DFT-LDA run on WSSe, neutral W vacancy in a sheet, 36-atom cell (remark: doubtful) finished: E_vac − E_CBM = 5.06 eV
MACE-MPA-0 (machine-learned potential) run on quartz-type germanium(IV) oxide finished: average volume per atom = 14.4 Å³/atom [lab value: volume 13.54 Å³/atom (298 K, diffraction)]
DFT (PBE) run on (112̄0) trigonal ordered In₀.₂₅Ga₀.₂₅Al₀.₅N surface (space group No. 156), 6.5 Å film finished: E_vac − E_CBM = 4.09 eV
DFT-LDA run on hexagonal H₄NF (space group No. 186), O substituting for N, 1 in 6 finished: calculated width of the largest electronic gap close to EF = 5.690 eV, calculated E_LUMO − E_HOMO = 0.000 eV
WC run on (100) tetragonal gallium(III) phosphate surface (space group No. 82), 7.4 Å film finished: calculated Eg^dir = 3.201 eV [lab value: bulk GaPO4 (P3121): band gap 7.1 eV]
PET-MAD-S 1.6 (machine-learned potential) run on RuCuAl4 (space group R-3m) finished: isotropic shear modulus μ (Hill approximation) = 42.75 GPa, E_Hill = 113.9 GPa, C11 = 174.3 GPa, C12 = 89.58 GPa, C13 = 78.10 GPa, C33 = 180.7 GPa
DFT (PBE) run on trigonal GaAlNAs (space group No. 156), neutral antisite As on the Ga sublattice (4-fold site), 32-atom cell finished: largest host-atom relaxation distance = 0.825 Å
DFT (PBEsol) run on hexagonal Ta₂NbC₃ (space group No. 187), neutral Ta monovacancy (site 1 of 3), 36-atom cell finished: near-Fermi-level density of states (DOS, window half-width ≈ 0.4 eV) = 0.312 states/eV per atom
AM05 run on orthorhombic Ni₁₂Al₂BiSb (space group No. 42) (remark: doubtful: it includes the strain energy of another functional's geometry) finished: E_mix (ref. Ni₆AlBi and Ni₆AlSb, both Pmm2) = 1.385 meV atom⁻¹
LDA+U run on HfZr2TiO8 (space group C222) finished: average volume per atom = 13.2 Å³/atom
PBE0@PBE run on (112̄0) wurtzite aluminium arsenide surface, 8.0 Å film finished: VBM depth below vacuum = 6.28 eV [lab value: AlAs (F-43m): ionisation energy 6 eV]
PET-OMAD-S (machine-learned potential) run on orthorhombic ordered Cd₀.₅Hg₀.₂₅Zn₀.₂₅S₀.₅Se₀.₅ (space group No. 39) finished: incompressibility = 58 GPa
MACE-MPA-0 (machine-learned potential) run on tetragonal Sc₂AlN₃ (space group No. 139) finished: isotropic shear modulus μ (Hill approximation) = 141.1 GPa, E_Hill = 344.4 GPa, C11 = 392.0 GPa, C12 = 62.09 GPa, C13 = 144.5 GPa, C33 = 365.4 GPa
PBE+U run on tetragonal lead(II) titanate, neutral Li interstitial, 30-atom cell (remark: doubtful) finished: total magnetization of the cell = 0.000 μ_B, highest spin moment of any atom = 0.004 μ_B
PET-OMAD-S (machine-learned potential) run on monoclinic ScTa₂NbRe₂ (space group No. 8) finished: average volume per atom = 17.6 Å³/atom
r²SCAN+D3(BJ)-ATM run on orthorhombic MgZn₂Te₃ (space group No. 25), neutral Mg monovacancy, 24-atom cell (remark: doubtful: the moment doesn't fit the electron count, so bands are partly filled on this k-mesh) finished: total magnetization of the cell = 0.774 μ_B, highest spin moment of any atom = 0.093 μ_B
DFT (PBEsol) run on (112̄0) rhombohedral GaAl₃As₃Bi surface (space group No. 160), 10.3 Å film finished: VBM depth below vacuum = 4.71 eV
PET-OMat-S (machine-learned potential) run on FePtNi (space group P3m1) finished: incompressibility = 195 GPa
DFT (PBE) run on hexagonal Sc₆VTe₂ (space group No. 189) finished: near-Fermi-level density of states (DOS, window half-width ≈ 0.4 eV) = 0.806 states/eV per atom
DFT (PBEsol) run on (112̄0) trigonal Cd₂AsCl surface (space group No. 156), 4.4 Å film finished: E_vac − E_CBM = 3.83 eV
r2SCAN meta-GGA run on orthorhombic TaMo₂ (space group No. 69) finished: average volume per atom = 16.4 Å³/atom
MEAM (force field) run on monoclinic Pt₃Ni₄ (space group No. 12) finished: average volume per atom = 12.8 Å³/atom
DFT (PBE) run on (110) rock salt caesium fluoride surface (space group No. 225), 8.4 Å film finished: calculated band-gap energy = 4.60 eV [lab value: bulk CsF (rocksalt, Fm-3m): band gap 9.9 eV]
MACE-MPA-0 (machine-learned potential) run on triclinic HfSnSe₃S (space group No. 1) (remark: doubtful: it relaxed to a cell whose proportions differ from the given one's by over 8%) finished: polycrystalline shear wave velocity = 1.616 km/s, ΘD (elastic) = 187.2 K
DFT (PBEsol) run on monoclinic NiAl₅ (space group No. 10), neutral antisite Ni on the Al sublattice (next to 8 Al and 4 Ni), 36-atom cell, Al-rich finished: formation energy E_f = -0.17 eV
DFT (PBEsol) run on (112̄0) hexagonal barium silicide surface (space group No. 191), 10.2 Å film finished: calculated band-gap energy = 0.00 eV [lab value: bulk BaSi2 (orthorhombic, BaSi2 type, Pnma): band gap 1.3 eV (300 K, indirect; one of two listed values)]
r²SCAN+rVV10 run on rhombohedral GeSb₂Se₄ (space group No. 160), sheet, 1 layer (remark: doubtful) finished: VBM depth below vacuum = 4.96 eV
DFT-LDA run on rhombohedral Al₄HfZrC₅ (space group No. 160), neutral C monovacancy (site 5 of 5), 33-atom cell finished: near-Fermi-level density of states (DOS, window half-width ≈ 0.4 eV) = 0.083 states/eV per atom
MACE-MPA-0 (machine-learned potential) run on (110) orthorhombic LaTaN₂O surface (space group No. 69), 5.6 Å film finished: surface formation energy = 0.97 J/m^2
SevenNet-0 (machine-learned potential) run on (112̄0) rhombohedral ordered Mg₀.₅Zn₀.₅O surface (space group No. 166), 4.6 Å film finished: surface formation energy = 1.93 J/m^2
r2SCAN meta-GGA run on triclinic ordered In₀.₅Al₀.₅As (space group No. 1), Mg substituting for In (site 2 of 3), 1 in 6 finished: lattice parameter a = 4.080 Å, unit-cell parameter b = 6.836 Å, lattice constant c = 11.08 Å, average bond length at the dopant site (4 nearest neighbors) = 2.565 Å, relative change in volume per atom = -0.659 %
PBEsol+D3(BJ) run on monoclinic aluminium tribromide (space group No. 12), sheet, 3 layers finished: VBM depth below vacuum = 6.55 eV